First-principles data

mTASK predicts that Hf2SnSiO8 in Cmm2 has a CBM effective mass of 0.76 m0.
HSE predicts that intermetallic CoCuGa$_2$ in I$\bar{4}$m2, No. 119 (remark: without LO-TO splitting) has a highest-frequency Γ mode without LO–TO splitting of 234 cm⁻¹.
SevenNet-l3i5 (machine-learned potential) gives intermetallic AuAl in P2$_1$3, No. 198 a mean atomic volume of 16.8 A^3/atom.
r²SCAN gives intermetallic MgTiRu$_2$ in P4/mmm, No. 123 (constrained to the MgVRu$_2$ lattice) a ρ(300 K) of 15.0 μΩ-cm.
PET-OMat-S (machine-learned potential) gives intermetallic Ti$_2$MoAl in P4/mmm, No. 123 (remark: without LO-TO splitting) a highest-frequency Γ mode without LO–TO splitting of 302 cm⁻¹.
LDA predicts that KZn2BO3Cl2 in R32 (+1.5% biaxial strain in the (0001) plane) has a mean atomic volume of 19.5 A^3/atom.
HSE12s gives intermetallic CaMg$_2$Cd$_2$ in I4/mmm, No. 139 (constrained to the CaMg$_2$Zn$_2$ lattice) a D(E) averaged from about 0.2 eV below to about 0.2 eV above E$_F$ of 0.464 states/eV per atom.
PET-OMat-S (machine-learned potential) gives the molybdenum tungsten iron silicide MoWFe$_6$Si$_4$ in I4/mmm, No. 139 an E$_{form}$ of -0.33 eV/atom.
HSE gives GaInCuAgTe$_4$ in I$\bar{4}$, No. 82 a mean atomic volume of 30.7 A^3/atom.
PET-OMat-S (machine-learned potential) predicts that the rubidium gold sulfide RbAuS in Cmcm, No. 63 (remark: doubtful: it relaxed to a cell whose proportions differ from the given one's by over 8%) has a mean atomic volume of 32.8 A^3/atom. Experimentally, RbAuS (Cmcm) has a volume of 29.63 Å³/atom (diffraction).
r²SCAN gives Mg2SiO4 in Fd-3m (-1.2% biaxial strain in the (001) plane) an E$_{strained}$ − E$_{unstrained}$ of 3.335 meV per atom and a mean in-plane stress σ$_∥$ (positive = tensile) of -4.870 GPa.
HSE predicts that BaC2 in C2/c has a mass density of 3.823 g/cm3, an average nearest-neighbor distance ⟨d$_{NN}$⟩ of 1.823 angstrom, a cell length a of 7.743 angstrom, a b of 4.615 angstrom, a cell length c of 8.494 angstrom and a β angle of the conventional unit cell of 112.5 °. Measurements on BaC2 (tetragonal, I4/mmm) find a density of 3.895 g/cm³ (X-ray).
WC gives intermetallic Hf$_2$MoIn in P4/mmm, No. 123 (at 2 GPa) (remark: without LO-TO splitting) a highest-frequency Γ mode without LO–TO splitting of 198 cm⁻¹.
GGA-PBEsol predicts that Cd$_2$SiS$_4$ in I$\bar{4}$2m, No. 121 (remark: without LO-TO splitting) has a highest-frequency Γ mode without LO–TO splitting of 524 cm⁻¹.
PET-OMat-S (machine-learned potential) predicts that CdHgMg4S6 in P3m1 has a mean atomic volume of 24.2 A^3/atom.
LDA gives In5GaS8 in I-4 (-1% uniaxial strain along [110]) a D(E) averaged from about 0.4 eV below to about 0.4 eV above E$_F$ of 0.256 states/eV per atom.
GGA-PBEsol predicts that the rubidium lithium iridium bromide Rb$_2$LiIrBr$_6$ in P$\bar{3}$m1, No. 164 (+1.2% biaxial strain parallel to (11$\bar{2}$0)) has a theoretical bandgap energy of 1.60 eV.
HSE gives Al$_2$GeS in I$\bar{4}$2d, No. 122 a theoretical bandgap energy of 1.77 eV.
GGA-PBEsol predicts that MgZnSe2 in R-3m has a cell length a of 3.795 angstrom, a cell length c of 18.59 angstrom, a mass density of 5.321 g/cm3, an average nearest-neighbor distance ⟨d$_{NN}$⟩ of 2.665 angstrom, a smallest first-neighbour distance of magnesium of 2.721 angstrom and a maximum distance from Mg to its first-shell neighbors of 2.721 angstrom.
HSE predicts that SnPb$_5$S$_5$Se in P3m1, No. 156 (+3.6% biaxial strain parallel to (0001)) has a theoretical E$_g$^dir of 0.742 eV.
HSE predicts that VRh3 in P63/mmc has a theoretical bandgap energy of 0.00 eV.
GGA-PBEsol predicts that β-Sn in I41/amd (-1.5% uniaxial strain along [110]) has a D(E) averaged from about 0.2 eV below to about 0.2 eV above E$_F$ of 0.464 states/eV per atom, a mean carrier speed at the Fermi energy of 12.86 10⁵ m/s, an unscreened plasma energy averaged over polarisation directions of 9.085 eV, a ⟨ρλ⟩ (orientational average) of 8.363 10⁻¹⁶ Ω m², an E$_{strained}$ − E$_{unstrained}$ of 1.059 meV per atom and a uniaxial stress (+ tensile, − compressive) of -0.984 GPa.
r²SCAN gives CsZn4BiAs2 in P4/mmm (at 1.5 GPa) (remark: without LO-TO splitting) a highest-frequency Γ mode without LO–TO splitting of 220 cm⁻¹.
GGA-PBEsol gives Ga5P2Sb3 in I-4m2 a K$_0$ of 62 GPa.